Computed values

r2SCAN gives LiCrHfSe₄ (space group P2/m, No. 10) a ΔHf of -1.30 eV/atom.
r2SCAN predicts that HfPd (space group Pnma, No. 62) has a ΔHf of -0.67 eV/atom. In experiments on HfPd (Cmcm), the formation enthalpy is -134.8 kJ/mol (high-temperature mixing calorimetry at 1400 K).
r2SCAN+rVV10 predicts that RbPaSe₃ (space group P6₃/mmc, No. 194) has a ΔHf of -1.53 eV/atom.
r2SCAN predicts that CsNaCr₂As₂ (space group P4/nmm, No. 129) has a ΔHf of -0.42 eV/atom.
r2SCAN predicts that Ra₂ScTaO₆ (space group Fm-3m, No. 225) has a ΔHf of -3.40 eV/atom.
r2SCAN gives K₃NiO₂ (space group P4₂/mnm, No. 136) a ΔHf of -1.17 eV/atom.
r2SCAN gives SrMn2P2F (space group I4/mmm) a ΔHf of -1.66 eV/atom.
r2SCAN+rVV10 gives sulfur monobromide (space group Aea2, No. 41) a ΔHf of -0.05 eV/atom.
PBE gives Cs2Te (space group Pnma) a ΔHf of -1.02 eV/atom. Experimentally, it has a formation enthalpy of -363 kJ/mol (at 298.15 K, by solution calorimetry).
r2SCAN+U predicts that Li4CoO4 (space group Cmcm) has a ΔHf of -1.75 eV/atom.
r2SCAN+U predicts that GdScWO6 (space group P-31c) has a ΔHf of -3.20 eV/atom.
r2SCAN gives CsRbPd (space group F-43m, No. 216) a ΔHf of 0.09 eV/atom.
PBEsol predicts that PaOs₂Si₂ (space group I4/mmm, No. 139) has a ΔHf of -0.70 eV/atom.
r2SCAN predicts that MoGeSi (space group P4/mmm, No. 123) (spin-unpolarized) has a ΔHf of -0.27 eV/atom.
r2SCAN+D4 predicts that chalcopyrite silver gallium diselenide has a ΔHf of -0.53 eV/atom. Experiment gives it a formation enthalpy of -239.4 kJ/mol (298 K, EMF).
r2SCAN+rVV10 gives HBO2 (space group Pna21) a ΔHf of -1.99 eV/atom. In experiments on HBO2 (phase not stated), the formation enthalpy is -794.25 kJ/mol (298.15 K).